At the r²SCAN+rVV10 level, InCo2Y2 [Immm, orthorhombic] shows a net magnetization of 0.39 μ_B/atom. At the r²SCAN+D3(BJ) level, Rb2Na3LiH6 [C2] shows a mean high-frequency relative permittivity of 2.855 and a n∞ (orientational average) of 1.690. At the r2SCAN level, Pb4Zn2SeTe5 [P3m1] (remark: doubtful: this method may have relaxed the cell to another structure than the given one) shows a V/N of 32.3 A^3/atom. At the HISS level, GaAl2InP2Sb2 [Pm, monoclinic] shows a theoretical smallest direct gap of 1.117 eV and a hole effective mass mh* harmonically averaged over directions of 0.250 m_e. Experiment gives ZnSr2TeO6 (C2/m) a static permittivity of 14.1 (powder). According to r²SCAN+D4, ZnSr2TeO6 [C2/m, monoclinic] has an εs of 16.4. Experimentally, Ca2InSbO6 (P21/c) has a band gap of 4.5 eV (powder, diffuse reflectance). According to RS-DDH, Ca2InSbO6 [C2/m] has a theoretical smallest direct gap of 4.810 eV. According to PBEsol, molybdenum dinitride [P63/mmc, hexagonal] (at 10 GPa) has a V/N of 9.0 A^3/atom. At the r2SCAN level, TaCo5 [Cmmm] shows an electronic DOS in a window of about ±0.4 eV centered on the Fermi energy of 0.726 states/eV per atom, a spin polarization near EF of -54.93 % and a largest local spin magnetic moment μ_spin of 1.744 μB. In experiments on unstrained Co2MnGe (L21, Fm-3m), the saturation moment per atom is 1.28 μB (spontaneous magnetisation at 4.2 or 5 K). According to WC, Co2MnGe [Fm-3m, cubic] (-0.8% uniaxial strain along [111]) has a net magnetization of 1.25 μ_B/atom. At the TPSS level, In2Al2AsBi3 [P-4m2, tetragonal] shows an E_form of 0.03 eV per atom. At the LDA level, HfSr2S4 [I4/mmm, tetragonal] shows a bulk modulus B of 72 GPa. According to PBEsol, Ca2OTe [P4/nmm] (remark: without LO-TO splitting) has an ω_max(Γ) of 419 1/cm.